Formula; Symmetry; System; Method; Remark; Result; experimental value
monoclinic CaN4P2; Cc, #9; molybdenum substituting for phosphorus (Mo_{P}) (site 2 of 2), 1/8 substitution; HSE06; -; "calculated width of the largest electronic gap close to EF 1.619 eV; calculated gap between the highest occupied and lowest unoccupied levels 1.619 eV; total spin magnetic moment of the cell 1 μB"; -
orthorhombic strontium orthostannate; Cmce, #64; lead substituting for tin (Pb_{Sn}), 1/4 substitution; HSE06; doubtful: the cells may differ in a second way, such as a distortion that only some of them made, so their differences needn't come from the stated change; "calculated width of the largest electronic gap close to EF 3.881 eV; calculated gap between the highest occupied and lowest unoccupied levels 3.881 eV"; undoped Sr2SnO4 (Cmce): optical gap = 4.6 eV (roughly, at an unstated temperature, by optical absorption)
Bi2I2STe; -; neutral sulfur-on-tellurium antisite (S_{Te}) in a sheet, 36-atom supercell; HSE06; -; "calculated width of the largest electronic gap close to EF 2.029 eV; calculated gap between the highest occupied and lowest unoccupied levels 2.029 eV"; -
Rb4Zn2PbSn; Amm2; neutral Rb vacancy (site 1 of 2), 32-atom cell; HSE06; -; "calculated width of the largest electronic gap close to EF 0.533 eV; maximum site-projected spin moment 0.081 μB"; -
Ag2ZnGeSe4; I-4; Sn substituting for Ge, 1 in 5; HSE06; -; "calculated width of the largest electronic gap close to EF 1.201 eV; calculated gap between the highest occupied and lowest unoccupied levels 1.201 eV"; -
trigonal BaCa2MgO8Si2; P-3, #147; -; r²SCAN; -; "calculated width of the largest electronic gap close to EF 6.015 eV; calculated gap between the highest occupied and lowest unoccupied levels 6.015 eV"; -
hexagonal zinc telluride; P6_422, #181; chromium substituting for zinc (Cr_{Zn}), 1/12 substitution; HSE06; -; "calculated width of the largest electronic gap close to EF 0.808 eV; calculated gap between the highest occupied and lowest unoccupied levels 0.808 eV; total spin magnetic moment of the cell 4 μB; maximum site-projected spin moment 3.864 μB"; undoped ZnTe (F-43m): band gap = 2.28 eV (298 K)
monoclinic Al4Ga4N7P; Pm, #6; silicon substituting for aluminum (Si_{Al}) (site 1 of 4), 1/8 substitution; HSE06; -; "calculated width of the largest electronic gap close to EF 0.396 eV; calculated gap between the highest occupied and lowest unoccupied levels 0.000 eV"; -
rhombohedral Cd6MgSe3Te4; R3m, #160; -; r2SCAN+D4; -; "calculated width of the largest electronic gap close to EF 0.788 eV; calculated gap between the highest occupied and lowest unoccupied levels 0.788 eV"; -
orthorhombic Pb4S3Se; Cmmm, #65; -; HSE06; -; "calculated width of the largest electronic gap close to EF 0.780 eV; calculated gap between the highest occupied and lowest unoccupied levels 0.780 eV"; -
CuB2C8N8; -; sheet; HSE06; -; "calculated width of the largest electronic gap close to EF 4.664 eV; calculated gap between the highest occupied and lowest unoccupied levels 4.664 eV; maximum site-projected spin moment 0.815 μB"; -
HgO; P3221; -; HSE06+D3; doubtful: two programs disagree under rev-vdW-DF2; "calculated width of the largest electronic gap close to EF 2.675 eV; calculated gap between the highest occupied and lowest unoccupied levels 2.675 eV"; HgO (Pnma): band gap = 2.2 eV (at an unstated temperature)
monoclinic AsIn6P2Sb3; Pm, #6; -; HSE06; -; "calculated width of the largest electronic gap close to EF 0.248 eV; calculated gap between the highest occupied and lowest unoccupied levels 0.248 eV"; -
cubic InLiNiZr; F-43m, #216; neutral nickel-on-indium antisite (Ni_{In}), 32-atom supercell; DD-r2SCANH; -; "calculated width of the largest electronic gap close to EF 0.238 eV; calculated gap between the highest occupied and lowest unoccupied levels 0.171 eV; total spin magnetic moment of the cell 3 μB; maximum site-projected spin moment 1.231 μB"; -
kesterite-type CZTSe; -; magnesium substituting for tin (Mg_{Sn}), 1/5 substitution; HSE06; -; "calculated width of the largest electronic gap close to EF 0.895 eV; calculated gap between the highest occupied and lowest unoccupied levels 0.000 eV"; undoped Cu2ZnSnSe4 (kesterite, I-4): band gap = 1.0 eV (approximate value)
triclinic Al11N12Na; P1, #1; small pair separation; HSE06; -; "calculated width of the largest electronic gap close to EF 2.605 eV; calculated gap between the highest occupied and lowest unoccupied levels 0.250 eV; maximum site-projected spin moment 0.546 μB"; -
Cd7ZnSeTe7; R3m; neutral Cd vacancy (site 3 of 7), 48-atom cell; r²SCAN; -; "calculated width of the largest electronic gap close to EF 0.544 eV; calculated gap between the highest occupied and lowest unoccupied levels 0.000 eV"; -
β-KP2SbSe6; -; barium substituting for potassium (Ba_{K}), 1/4 substitution; PBE0; doubtful; calculated width of the largest electronic gap close to EF 1.569 eV; -
orthorhombic CaMg2S3; Immm, #71; -; HSE06; -; "calculated width of the largest electronic gap close to EF 4.144 eV; calculated gap between the highest occupied and lowest unoccupied levels 4.144 eV"; -
rhombohedral CaF6Ni; R-3, #148; chlorine substituting for fluorine (Cl_{F}), 1/24 substitution; CAM-B3LYP; -; "calculated width of the largest electronic gap close to EF 6.129 eV; calculated gap between the highest occupied and lowest unoccupied levels 6.129 eV"; -
InAl4P5; I-4m2; neutral Al-on-In antisite, 50-atom cell; HSE06; -; "calculated width of the largest electronic gap close to EF 2.273 eV; calculated gap between the highest occupied and lowest unoccupied levels 2.273 eV"; -
orthorhombic BiCuSe2; Pnma, #62; arsenic substituting for selenium (As_{Se}) (4-fold site), 1/16 substitution; HSE06; -; "calculated width of the largest electronic gap close to EF 0.555 eV; calculated gap between the highest occupied and lowest unoccupied levels 0.000 eV"; -
orthorhombic GaN8Sc6Y; Pmm2, #25; -; HSE06; -; "calculated width of the largest electronic gap close to EF 1.199 eV; calculated gap between the highest occupied and lowest unoccupied levels 1.199 eV"; -
rhombohedral InSe3Y; R3m, #160; -; r2SCAN+D3(BJ); -; "calculated width of the largest electronic gap close to EF 1.079 eV; calculated gap between the highest occupied and lowest unoccupied levels 1.079 eV"; -